First-principles data

Task: estimate the r²SCAN-L result for Y3PdAg2 in P4/mmm (at 1.5 GPa).
Answer: V/N 22.7 A^3/atom

Q: What does CHGNet 0.3.0 (machine-learned potential) give for CrB-type yttrium monosilicide (uniaxial strain ε = -4.5% along [010])?
A: The V/N is 21.5 A^3/atom.

Q: What does GFN1-xTB (tight binding) give for rock salt silver chloride?
A: The V/N is 21.7 A^3/atom.
In experiments on it, the volume is 21.33 Å³/atom (diffraction).

Task: estimate the DFT-PBEsol result for rhombohedral SrCdNBr in R-3m.
Answer: V/N 20.5 A^3/atom

Q: What does PET-MAD-S 1.6+D3(BJ) (machine-learned potential) give for RbKO2 in C2/c (+2.25% uniaxial strain along [001])?
A: The V/N is 20.1 A^3/atom.

Task: estimate the optB88-vdW result for B11 TiCu ((100) biaxial strain, ε = +1.2%).
Answer: V/N 14.4 A^3/atom
Measurements on unstrained TiCu (P4/nmm) find a volume of 14.22 Å³/atom (diffraction).

Q: What does PET-OMat-S (machine-learned potential) give for Cs2AgScCl6 in Fm-3m?
A: The V/N is 29.8 A^3/atom.

Q: What does DFT-PBEsol give for rhombohedral Sn3NO4F3 in R3?
A: The V/N is 17.3 A^3/atom.

Q: What does DFT-PBEsol give for cubic LiCaZrAu in F-43m?
A: The V/N is 20.7 A^3/atom.

Task: estimate the DFT-r2SCAN result for monoclinic Zr5Al2 in C2/m (pressure: 6 GPa).
Answer: V/N 19.8 A^3/atom

Q: What does r²SCANh+SOC give for monoclinic Cs2SnGeF2Br4 in Pm?
A: The V/N is 31.0 A^3/atom.

Task: estimate the DFT-HSE06 result for trigonal CsAu3Te2 in P-3m1.
Answer: V/N 38.6 A^3/atom